SmNi2Si2 (I4/mmm): theory against experiment

### Lattice constant a
| source | value | notes |
|---|---|---|
| DFT (PBEsol) | 3.966 Å | calculated |
| expt. | 3.997 Å | diffraction |

### Lattice constant c
| source | value | notes |
|---|---|---|
| DFT (PBEsol) | 9.6 Å | calculated |
| expt. | 9.577 Å | diffraction |

### Volume
| source | value | notes |
|---|---|---|
| DFT (r2SCAN) | 15.24 Å³/atom | calculated |
| PET-OMat-S (machine-learned potential) | 15.42 Å³/atom | calculated |
| DFT (PBEsol) | 14.97 Å³/atom | calculated |
| expt. | 15.30 Å³/atom | diffraction |